Crystal  Symmetry  Case  Method  V/N [A^3/atom]  experimental value
Cs3 Li2 P1 S1 Se1 Zn1  #31  non-spin-polarized  rev-vdW-DF2  29.4  -
Al1 La3 O1  #221  -  DFT (r2SCAN)  25.6  -
B1 Cu1 Hg23 Mg7 S32  #8  -  HSEsol  23.7  -
O14 Si3 Ti1 W2  #5  -  DFT (r2SCAN)  15.6  -
Bi1 K1 Mg2 Te1  #62  -  HSE06+D3  30.7  -
Ba1 Hg2 S3  #5  -  r²SCAN+rVV10  28.3  -
As2 Cd2 Sr6 Te5  #166  -  r²SCAN+rVV10  33.0  -
Au1 Hg1 Pd6  #12  -  DFT (r2SCAN)  15.8  -
Mg1 Pt3  #221  -  r²SCAN+rVV10  15.0  Mg1 Pt3 (P4/mmm): volume = 14.00 Å³/atom (diffraction)
K2 Mo6 N9  #189  -  DFT (r2SCAN)  12.1  -
Mn2 O6 Sn1  #136  -  DFT (r2SCAN)  10.1  -
O4 Pb1 Te1  #15  -  r²SCAN+rVV10  13.2  -
Ca4Be3Au2N4  Amm2  -  DFT (r2SCAN)  16.1  -
Bi2 Ga1 Sn1  #122  -  r²SCAN+rVV10  36.8  -
O4 Pt3 Tl1  #225  -  DFT (r2SCAN)  14.2  -
Na3 Pd13 Si2  #123  -  DFT (r2SCAN)  15.7  -
As1 S3 Sb1  #14  -  r²SCAN+rVV10  24.9  -
Cr1 Ge1 W1  #139  -  DFT (r2SCAN)  15.2  -
Cd4 Hg1 S5  #160  -  r²SCAN+rVV10  25.1  -
Mn31 N32 Re1  #221  -  DFT (r2SCAN)  9.2  -
Co7 Ga1 Lu3 Mg1  #160  -  DFT (r2SCAN)  14.8  -
Al2 Ba1 Be1 Mg1 N4  #84  -  DFT (r2SCAN)  11.8  -
Cu2 Pb13 Pd11 Zr13  #1  -  DFT (r2SCAN)  22.0  -
Mg4Pd5Sb4  P-4m2  -  r²SCAN+rVV10  19.4  -